{"formula": "Pb2VO2(SeO3)2Cl", "sg": "P21", "case": "on the r2SCAN structure", "xc": "G0W0 and the Bethe-Salpeter equation, for the lowest exciton, which may be dark or indirect", "remark": "estimated for the indirect exciton, with the direct one at 2.38 eV", "calculated optical bandgap [eV]": 2.33, "experiment": "Pb2VO2(SeO3)2Cl (monoclinic): band gap = 2.41 eV"}
{"formula": "TlDySe2", "sg": "R-3m", "case": "Tl-on-Se antisite (Tl(Se))", "xc": "HSE06", "remark": "further charges may be stable; 4f levels left out", "E(+3/+2) - E_VBM [eV]": 0.30, "E_CBM - E(+3/+2) [eV]": 1.40, "E(+2/+1) - E_VBM [eV]": 0.37, "E_CBM - E(+2/+1) [eV]": 1.33, "E(+1/0) - E_VBM [eV]": 0.52, "donor ionization energy (+1/0) [eV]": 1.18}
{"formula": "WFeRuIr", "sg": "Pmmm", "case": "Ir-193 Mossbauer data", "xc": "r2SCAN", "Ir quadrupole splitting [mm/s]": 1.74, "main component Vzz of the EFG tensor at Ir [×10²¹ V/m²]": 10.0, "asymmetry parameter η of the Ir EFG tensor": 0.90}
{"formula": "K2MnCrCl6", "sg": "I4/m", "xc": "r²SCAN+SOC", "manganese orbital moment m_orb for S ∥ c [Bohr magnetons]": 0.003, "μ_orb of Mn (spins ∥ a) [Bohr magnetons]": 0.005, "μ_orb of Cr (spins ∥ a) [Bohr magnetons]": -0.008}
{"formula": "Ni5Rh4Ir", "sg": "C2/m", "xc": "r²SCAN+SOC", "orbital moment μL of Ir for spins parallel to [−0.28 0 1] [Bohr magnetons]": 0.013, "m_orb(Ir) for M ∥ b [Bohr magnetons]": 0.039}
{"formula": "SrYAl3O7", "sg": "Cmm2", "xc": "r2SCAN", "remark": "signs depend on the cell's orientation", "lattice-mediated part of the Pockels coefficient r42 [pm/V]": -0.01}
{"formula": "Y2Au3Zn6", "sg": "P-62m", "xc": "r2SCAN", "main component Vzz of the EFG tensor at Au [×10²¹ V/m²]": 16.2, "asymmetry parameter η of the Au EFG tensor": 0.38, "Au quadrupolar coupling magnitude [MHz]": 214, "highest zero-field quadrupole resonance frequency of the Au nuclei [MHz]": 110}
{"formula": "Os(0001) on Sr-ended SrMoO3(001) (cubic perovskite structure)", "xc": "r²SCAN+rVV10", "interface spacing [Å]": 3.12}
{"formula": "Sc4AuGa3", "sg": "Pmm2", "xc": "r2SCAN", "main component Vzz of the EFG tensor at Au [×10²¹ V/m²]": 24.0, "asymmetry parameter η of the Au EFG tensor": 0.32, "Au quadrupolar coupling magnitude [MHz]": 318, "highest zero-field quadrupole resonance frequency of the Au nuclei [MHz]": 162}
{"formula": "Ge7Si25", "sg": "P1", "xc": "r²SCAN+SOC", "remark": "The undoped crystal's own electrons and holes change the coefficient by 10 μV/K or more up to 10¹⁹ per cm³ at 900 K, and the second set's often at heavier doping and lower temperature too. Those values hang on the gap, and on giving electrons and holes the same relaxation time. r2SCAN usually makes a gap too narrow. HSE06 gives these bands a gap of 1.04 eV", "smallest principal value of intrinsic σ/τ at room temperature [×10¹⁸ per Ω m s]": 3.1e-06}
{"formula": "CaNbO3", "sg": "P-1", "xc": "r²SCAN shifted to the HSE06 gap", "direct absorption edge (α = 10 μm⁻¹) [eV]": 2.51, "589 nm absorption coefficient due to k-conserving transitions [per μm]": 7.3}
{"formula": "BaCu2GeS4", "sg": "P3121", "case": "on the r2SCAN structure", "xc": "G0W0 from r²SCAN", "calculated VBM–CBM gap [eV]": 2.41, "experiment": "band gap = 2.49 eV (UV-vis diffuse reflectance)"}